* HfNiGe2 [Pmc21], +1% biaxial strain in the (001) plane: DFT (PBE) length of lattice vector a 3.159 Å, cell length b 6.807 Å, c-axis length 6.222 Å, theoretical density 9.492 g/cm3, mean NN distance 2.509 Å, shortest Ni–neighbor distance in the first coordination shell 2.408 Å
* Zn2SnSiO6 [R3], -1.2% biaxial strain in the (0001) plane: r2SCAN meta-GGA length of lattice vector a 5.000 Å, c-axis length 13.82 Å, theoretical density 6.219 g/cm3, mean NN distance 1.860 Å, shortest Sn–neighbor distance in the first coordination shell 2.008 Å, d_max from Sn to its first coordination shell 2.081 Å
* C36 Co2Nb, P = 20 GPa: r2SCAN meta-GGA length of lattice vector a 4.614 Å, c-axis length 15.05 Å, theoretical density 10.09 g/cm3, mean NN distance 2.430 Å, shortest Co–neighbor distance in the first coordination shell 2.284 Å, d_max from Co to its first coordination shell 2.330 Å [lab value: Co2Nb (C36, P63/mmc) at ambient pressure: a = 4.74, c = 15.46 Å]
* ordered Hf0.75Ti0.25N [I4/mmm], +2.4% (001) biaxial strain: DFT (PBE) length of lattice vector a 4.590 Å, c-axis length 8.866 Å, theoretical density 11.37 g/cm3, mean NN distance 2.215 Å, shortest N–neighbor distance in the first coordination shell 2.210 Å, d_max from N to its first coordination shell 2.295 Å
* IrWO6 [P4/mmm], uniaxial strain ∥ [001]: -1.2%: r2SCAN meta-GGA length of lattice vector a 5.359 Å, c-axis length 3.731 Å, theoretical density 7.317 g/cm3, mean NN distance 1.878 Å, shortest W–neighbor distance in the first coordination shell 1.865 Å, d_max from W to its first coordination shell 1.890 Å
* ordered GaSb0.25As0.5P0.25 [P-42m]: DFT (PBE) length of lattice vector a 5.818 Å, c-axis length 5.796 Å, theoretical density 4.921 g/cm3, mean NN distance 2.478 Å
* ordered LiTa0.5Nb0.5O3 [R-3], -2.4% (0001) biaxial strain: DFT (PBEsol) length of lattice vector a 5.038 Å, c-axis length 13.97 Å, theoretical density 6.226 g/cm3, mean NN distance 1.939 Å, shortest Nb–neighbor distance in the first coordination shell 1.971 Å, d_max from Nb to its first coordination shell 1.971 Å
* ordered Sn0.25Si0.75 [P-3m1]: DFT (PBEsol) length of lattice vector a 4.014 Å, c-axis length 13.35 Å, theoretical density 3.619 g/cm3, mean NN distance 2.416 Å
* MoTaSe2Te2 [P3m1], +1.2% (0001) biaxial strain: rev-vdW-DF2 length of lattice vector a 3.531 Å, c-axis length 13.44 Å, theoretical density 7.893 g/cm3, mean NN distance 2.650 Å, shortest Te–neighbor distance in the first coordination shell 2.742 Å, d_max from Te to its first coordination shell 2.801 Å
* Ru2CrLi [Fm-3m]: DFT (PBE) length of lattice vector a 5.825 Å, theoretical density 8.772 g/cm3, mean NN distance 2.523 Å, shortest Cr–neighbor distance in the first coordination shell 2.523 Å, d_max from Cr to its first coordination shell 2.523 Å
* PtBi2 [P31m], +1.2% biaxial strain in the (0001) plane: DFT (PBE) length of lattice vector a 6.769 Å, c-axis length 6.224 Å, theoretical density 12.37 g/cm3, mean NN distance 2.817 Å, shortest Bi–neighbor distance in the first coordination shell 2.767 Å, d_max from Bi to its first coordination shell 2.874 Å [lab value: unstrained PtBi2 (pyrite, Pa-3): density 13.526 g/cm³ (298 K); unstrained PtBi2 (trigonal layered, P31m): a = 6.571, c = 6.159 Å (single crystal)]
* PdNi3Si4 [Pm], +2.4% uniaxial strain along [001]: r2SCAN meta-GGA length of lattice vector a 5.253 Å, cell length b 3.297 Å, c-axis length 5.893 Å, theoretical density 6.424 g/cm3, mean NN distance 2.310 Å, shortest Ni–neighbor distance in the first coordination shell 2.243 Å
* ScVSi2 [Pmma], at 7.5 GPa: DFT (PBE) length of lattice vector a 4.064 Å, cell length b 7.003 Å, c-axis length 4.053 Å, theoretical density 4.379 g/cm3, mean NN distance 2.567 Å, shortest V–neighbor distance in the first coordination shell 2.516 Å
* VW2MoSi8 [P2/m], +2% biaxial strain in the (010) plane: r2SCAN meta-GGA length of lattice vector a 4.595 Å, cell length b 4.481 Å, c-axis length 7.967 Å, theoretical density 7.483 g/cm3, mean NN distance 2.589 Å, shortest V–neighbor distance in the first coordination shell 2.582 Å
* ZrPtSi [Pnma], +3% biaxial strain in the (001) plane: DFT (PBEsol) length of lattice vector a 6.780 Å, cell length b 4.002 Å, c-axis length 7.390 Å, theoretical density 10.41 g/cm3, mean NN distance 2.577 Å, shortest Pt–neighbor distance in the first coordination shell 2.482 Å [lab value: ZrPtSi (Pnma): a = 6.597, b = 3.902, c = 7.539 Å (quoted from experiment, on the paper's own axes)]
* AgCuAl2 [P-6m2]: DFT (PBE) length of lattice vector a 2.889 Å, c-axis length 8.509 Å, theoretical density 6.087 g/cm3, mean NN distance 2.646 Å
* RuCoNiSi6 [Imm2]: DFT (PBEsol) length of lattice vector a 3.788 Å, cell length b 5.529 Å, c-axis length 11.49 Å, theoretical density 5.345 g/cm3, mean NN distance 2.319 Å
* LiAg2MnO3 [P42/mnm]: PBE+U length of lattice vector a 9.576 Å, c-axis length 4.217 Å
* rock-salt SiC [Fm-3m]: DFT (PBE) length of lattice vector a 4.057 Å, theoretical density 3.988 g/cm3, mean NN distance 2.029 Å, shortest Si–neighbor distance in the first coordination shell 2.029 Å, d_max from Si to its first coordination shell 2.029 Å [lab value: SiC (mixed 4H and 6H, P63mc): density 3.21 g/cm³ (ceramic, sintered with 1.5 wt% C added, about 0.6 wt% O in powder)]
* Ge2SbGaTe5 [P3m1], +1% biaxial strain in the (0001) plane: rev-vdW-DF2 length of lattice vector a 4.237 Å, c-axis length 16.52 Å, theoretical density 6.303 g/cm3, mean NN distance 2.937 Å, shortest Ga–neighbor distance in the first coordination shell 2.800 Å, d_max from Ga to its first coordination shell 3.098 Å
* ordered Ta0.5Nb0.5Co2 [P-6m2], +1% (0001) biaxial strain: DFT (PBEsol) length of lattice vector a 4.744 Å, c-axis length 7.592 Å, theoretical density 11.44 g/cm3, mean NN distance 2.479 Å, shortest Ta–neighbor distance in the first coordination shell 2.739 Å, d_max from Ta to its first coordination shell 2.908 Å
* pyrochlore Y2Hf2O7 [Fd-3m], at 16 GPa: DFT (PBEsol) length of lattice vector a 10.13 Å, theoretical density 8.266 g/cm3, mean NN distance 2.067 Å, shortest O–neighbor distance in the first coordination shell 2.019 Å, d_max from O to its first coordination shell 2.193 Å, ΔV/V0 -7.231 %
* Ti2NaO3 [P-3m1], uniaxial strain ∥ [11-20]: -3.6%: DFT (PBE) length of lattice vector a 3.063 Å, c-axis length 7.863 Å, theoretical density 4.450 g/cm3, mean NN distance 2.129 Å, shortest Ti–neighbor distance in the first coordination shell 2.077 Å, d_max from Ti to its first coordination shell 2.117 Å
* Pt2Ge [P63/mmc], P = 20 GPa: r2SCAN meta-GGA length of lattice vector a 4.223 Å, theoretical density 18.04 g/cm3, mean NN distance 2.545 Å, average Ge-site bond length (3 nearest neighbors) 2.438 Å
* Ge2Si [P-3m1]: DFT (PBEsol) length of lattice vector a 3.960 Å, c-axis length 9.689 Å, theoretical density 4.374 g/cm3, mean NN distance 2.402 Å
* SrCuP [P63/mmc]: DFT (PBEsol) length of lattice vector a 4.060 Å, c-axis length 8.433 Å, theoretical density 5.026 g/cm3, mean NN distance 2.613 Å [lab value: a = 4.146, c = 8.376 Å (X-ray diffraction)]
* ZnNi2PrTb [C2/m]: DFT (PBE) length of lattice vector a 7.812 Å, cell length b 7.576 Å, c-axis length 7.112 Å, conventional unit cell angle β 106.1 deg
* CuTi [P-6m2]: DFT (PBEsol) length of lattice vector a 2.655 Å, c-axis length 4.527 Å, theoretical density 6.695 g/cm3, mean NN distance 2.655 Å [lab value: CuTi (amorphous): density 6.25 g/cm³]
* Ge2SiN4 [Cc], -1.5% (001) biaxial strain: DFT (PBEsol) length of lattice vector a 6.654 Å, cell length b 9.345 Å, c-axis length 5.819 Å, theoretical density 5.127 g/cm3, mean NN distance 1.779 Å, shortest Si–neighbor distance in the first coordination shell 1.735 Å
* SnVSr2S6 [P-3m1], P = 3 GPa: DFT (PBEsol) length of lattice vector a 6.461 Å, c-axis length 5.723 Å, theoretical density 4.312 g/cm3, mean NN distance 2.573 Å, shortest Sr–neighbor distance in the first coordination shell 3.234 Å, d_max from Sr to its first coordination shell 3.315 Å
* ScGe2GaTe5 [P3m1], -1% (0001) biaxial strain: rVV10 length of lattice vector a 4.135 Å, c-axis length 17.82 Å, theoretical density 5.652 g/cm3, mean NN distance 2.856 Å, shortest Sc–neighbor distance in the first coordination shell 2.913 Å, d_max from Sc to its first coordination shell 2.972 Å
* NiCo2Si6 [Immm]: DFT (PBE) length of lattice vector a 3.800 Å, cell length b 5.374 Å, c-axis length 11.39 Å, theoretical density 4.929 g/cm3, mean NN distance 2.317 Å, shortest Ni–neighbor distance in the first coordination shell 2.337 Å